Simulation summary

DFT (PBEsol) predicts that Sc₂Ru₂Al (Immm, no. 71) (-0.8% biaxial strain parallel to (001)) has an atomic volume of 17 A^3/atom.
In the lab, unstrained SnS (Pnma) shows a volume of 24.31 Å³/atom (diffraction). PET-OMAD-S (machine-learned potential) predicts that α-SnS (Pnma, no. 62) (-1% biaxial strain parallel to (100)) (remark: doubtful: it relaxed to a cell whose proportions differ from the given one's by over 8%) has an atomic volume of 23 A^3/atom.